According to PET-OMat-S (machine-learned potential), NaCrTe2 [P-3m1, no. 164] has a bulk modulus of 37 GPa.

At the DFT-PBEsol level, Na2NiCl5 [I4mm, no. 107] (remark: doubtful: it relaxed to a cell whose proportions differ from the given one's by over 8%; without LO-TO splitting) shows a highest zone-center phonon of 373 cm⁻¹.

At the DFT (LDA) level, ZnCdTe2 [R3m] shows a volume of 30.4 Å³ per atom.

According to PET-OMat-S (machine-learned potential), Ga2SeTe2 [R3m, no. 160] (remark: doubtful: it includes the strain energy of another functional's geometry) has a formation energy of -0.21 eV per atom.

According to sX-LDA, ScAgSe2 [P2_12_12_1, no. 19] has a theoretical band gap of 1.67 eV.

According to DFT-PBEsol, BaSrLaNbO6 [Cm, no. 8] (remark: doubtful) has an electron effective mass of 1.02 electron masses.

According to HSE06+D3(BJ), V2ReS6 [Cm, no. 8] has a density of states within about 0.2 eV of the Fermi level of 0.305 states/eV per atom.

At the DFT (r2SCAN) level, MoGa2SbO8 [Cmmm, no. 65] (remark: not the ground state) shows a volume of 10.7 Å³ per atom.

At the optPBE-vdW level, Rh8Ga [I4/mmm] (on the lattice of Mn8Ga) shows a density of states within about 0.2 eV of the Fermi level of 1.107 states/eV per atom.

According to SCAN+rVV10, TaCo [P4/nmm, no. 129] (remark: doubtful: a missing or small moment may come from starting with too little spin, or none) has a density of states within about 0.2 eV of the Fermi level of 1.154 states/eV per atom and a mean Fermi velocity of 2.800 10⁵ m/s.

According to MGGAC, MnWP2 [P6_3/mmc, no. 194] has a magnetic moment of 0.59 μB per atom.

According to DFT-PBEsol, B8 MgTe (+1% [1-100] uniaxial strain, lateral dimensions fixed) has a hole mass (harmonic mean over directions) of 0.286 m_e, an energy relative to the unstrained cell of 0.627 meV/atom and a uniaxial stress, positive in tension of 0.796 GPa.

Measurements on unstrained Ti3Ir (Pm-3n) find a volume of 15.64 Å³/atom (diffraction). According to DFT-PBEsol, A15 Ti3Ir (under uniaxial strain of +0.75% in the [110] direction) has a volume of 15.2 Å³ per atom.

According to DFT-PBEsol, Sr3NiN2O [P4/mmm, no. 123] (+1.5% (001) biaxial strain) (remark: doubtful: the gap is so narrow that the bands may be inverted) has an electron effective mass of 2.85 electron masses.

According to HSE06+D3(BJ), C28H24N2O4S4 [P-1] (at 0.5 GPa) has a theoretical smallest direct gap of 1.999 eV.

According to DFT-PBEsol, Ir2TiGa [Fm-3m, no. 225] has a formation energy of -0.66 eV per atom.

According to DFT (LDA), N [P4_2/mnm, no. 136] has an electron effective mass of 1.22 electron masses.

According to DFT-PBEsol, Co4InSn2Sb [I4/mmm, no. 139] has a lowest optical phonon at the zone centre (negative if imaginary) of -123.5 cm⁻¹.

According to DFT (LDA), HfTa [Pm-3m, no. 221] (-1.5% (001) biaxial strain) has a theoretical band gap of 0.00 eV.

According to SevenNet-0 (machine-learned potential), In3Al2P4As [R3m, no. 160] has a volume of 24.7 Å³ per atom.

At the SevenNet-0 (machine-learned potential) level, Sc3PBi2 [P-3m1] shows a shear modulus (Hill average) of 20.94 GPa, a Young's modulus (Hill average) of 57.22 GPa, an elastic constant C11 of 96.28 GPa, an elastic constant C12 of 52.65 GPa, an elastic constant C13 of 62.39 GPa and an elastic constant C33 of 95.49 GPa.

At the DFT (r2SCAN) level, Sc3YN2 [P6_3/mmc, no. 194] (+2.4% (0001) biaxial strain) shows a theoretical band gap of 0.00 eV.

At the hybrid DFT (HSE06) level, Ti3MoCo2Si2Ge [Ima2, no. 46] shows a density of states within about 0.4 eV of the Fermi level of 0.354 states/eV per atom.

According to DFT-PBEsol, Be8Ta3Ti [Fmmm, no. 69] has an elastic Debye temperature of 612.8 K.